DFT results

HSEsol run on HfSnS₄ (space group Imma) finished: calculated band-gap energy = 1.12 eV
LAK run on zinc blende CdTe, (1 1 0) facet, d_slab = 9.3 Å finished: calculated band-gap energy = 1.84 eV; vs measured: bulk CdTe (F-43m): band gap 1.44 eV
PBEsol+D3(BJ) run on Li₂Zn₂SbP (space group P-4m2) finished: calculated band-gap energy = 0.28 eV
r2SCAN run on In6Te4SeS (space group Cm) finished: calculated band-gap energy = 0.68 eV
WC run on BaAg₂SnS₄ (space group I222), (0 0 1) facet, d_slab = 12.5 Å finished: calculated band-gap energy = 0.79 eV; vs measured: bulk BaAg2SnS4 (orthorhombic, I222): band gap 1.77 eV (single crystal)
HSE06@PBE run on SrCdGeTe₄, thin film exposing the (100) face, thickness ≈ 13 Å, indices referred to the ordered cell finished: calculated band-gap energy = 1.11 eV
PBEsol run on TaNbN₂ (space group Pmm2), (0 1 0) facet, d_slab = 7.3 Å finished: calculated band-gap energy = 0.00 eV
PW91 run on Ga₂AsSb (space group Pmc2₁) finished: calculated band-gap energy = 0.00 eV; vs measured: GaAs0.5Sb0.5 (alloy, F-43m): band gap 0.81 eV